Computed values

Y3BiO4Se2 (Amm2), biaxial ε∥ = +0.5%, (010) plane by r²SCAN (remark: doubtful: the k-points may have missed a band edge, or a crossing of bands) -> hole mass (harmonic mean over directions) 0.737 m_e
Cd4SSeTe2 (R3m), +4.5% biaxial strain parallel to (0001), zero out-of-plane strain by PBEsol (remark: doubtful: the gap is so narrow that the bands may be crossed or inverted) -> computed band gap 0.02 eV
MgZn2Te3 (P3m1), at 2 GPa by SevenNet-l3i5 (machine-learned potential) -> volume 29.9 Å³/atom
LiGaCl4, sheet by HSE06 -> electron affinity 4.05 eV
PtAu (R-3m) by PBE -> density of states within about 0.2 eV of the Fermi level 0.601 states/eV per atom, mean Fermi velocity 6.245 10⁵ m/s, shear modulus (Hill average) 44.95 GPa, Young's modulus (Hill average) 125.1 GPa, energy relative to the P-6m2 structure -16.66 meV/atom, Poisson's ratio (Hill average) 0.391
AgLiCuS2 (I-4m2) by PET-OMat-S (machine-learned potential) -> volume 16.6 Å³/atom
hcp Ru by PET-MAD-S 1.6 (machine-learned potential) -> bulk modulus 263 GPa [measured: bulk modulus = 320.8 GPa (300 K)]
TlAlSe2 (I4/mcm) by LDA (VWN) -> computed band gap 0.20 eV
HfTiN2 (P4/mmm) by PBE -> density of states within about 0.2 eV of the Fermi level 0.408 states/eV per atom, mean Fermi velocity 7.403 10⁵ m/s
HfPtS4 (P2/m), biaxial ε∥ = -1.2%, (100) plane by r2SCAN+rVV10 -> electron effective mass 0.43 m_e
thortveitite (Sc2Si2O7) (C2/m) by PBEsol -> volume 11.5 Å³/atom [measured: volume = 11.47 Å³/atom (diffraction)]
WC-type NbN (P-6m2), biaxial ε∥ = -0.8%, (10-10) plane by PBE -> density of states within about 0.2 eV of the Fermi level 0.117 states/eV per atom, energy relative to the unstrained cell 3.221 meV/atom, mean in-plane stress, positive in tension -5.800 GPa
Ge4S2SeTe (Pm), biaxial ε∥ = +1%, (001) plane by LDA -> electron effective mass 0.16 m_e
Ni2GeSi (P2_1/m) by PBEsol -> lattice constant a 5.229 Å, lattice constant b 3.371 Å, lattice constant c 5.664 Å, density 7.256 g/cm³, mean distance to the nearest neighbour 2.292 Å, β of the conventional cell 90.10 °
SnC (P63mc), -0.8% uniaxial strain along [1-100] by HSE06@PBE -> computed smallest direct gap 1.675 eV
Ca2MgPbGe2 (P-4m2), P-4m2 atomic arrangement with 67% mixed pairs by MACE-MPA-0 (machine-learned potential) -> energy relative to the P-4m2 order with 100% unlike pairs 59.68 meV/atom
HgP2 (P4_32_12) by PBE -> electron effective mass 0.19 m_e
6H-CdI2 (P-3m1), +1.5% biaxial strain in the (0001) plane by PET-OMAD-S+D3(BJ) (machine-learned potential) (remark: without LO-TO splitting) -> highest zone-center phonon 147 cm-1
Mg3PdAu8 (P-4m2) by EAM (force field) -> bulk modulus 121 GPa
BN (Fmm2), biaxial ε∥ = -3.6%, (010) plane by GFN1-xTB (tight binding) (remark: without LO-TO splitting) -> highest zone-center phonon 1486 cm-1 [measured: unstrained BN (hexagonal, AA' stacking, P63/mmc): highest zone-centre phonon = 1366 cm⁻¹ (Raman spectroscopy)]
Bi2OSe2, freestanding sheet by HSE06@PBE -> ionization potential 5.70 eV
WMo3S8 (Pmm2), -2% biaxial strain in the (010) plane by HSE06@PBE -> computed band gap 1.34 eV
FePt3B4 (Pm) by PBEsol -> mean distance from the Pt site to its 7 nearest neighbours 2.377 Å
LiSr5V4O15 (R-3m) by r²SCAN -> largest spin moment on one atom 0.510 μB
PtCu2Al (Cmmm) by r²SCAN -> density of states within about 0.2 eV of the Fermi level 0.350 states/eV per atom, mean Fermi velocity 7.156 10⁵ m/s
ZnTiRh2 (Fm-3m) by r²SCAN (remark: doubtful) -> density of states within about 0.2 eV of the Fermi level 0.134 states/eV per atom
CdZnGa4O8 (F-43m), pressurized to 5 GPa by PBEsol -> lattice constant a 8.429 Å, density 6.486 g/cm³, mean distance to the nearest neighbour 1.986 Å, shortest distance from O to its first shell of neighbours 1.970 Å, longest distance from O to its first shell of neighbours 2.081 Å, change in volume -2.608 %
LiC (Immm), +2% biaxial strain parallel to (001), zero out-of-plane strain by PBE -> electron effective mass 0.62 m_e
La2FeAl8 (P4/mmm) by r2SCAN+rVV10 (remark: doubtful: it includes the strain energy of another functional's geometry) -> formation energy -0.25 eV/atom
AlP (P6_3/mmc) by PET-OMat-S (machine-learned potential) -> formation energy -0.36 eV/atom [measured: AlP (F-43m): formation enthalpy = -166.5 kJ/mol (single crystal, 298 K)]
Lu2ZrN2S2 (P-6m2) by PBE -> hole mass (harmonic mean over directions) 0.258 m_e
WSTe (R3m), +2.25% shear strain between [0001] and [1-100] by PBE0@PBE -> computed band gap 1.50 eV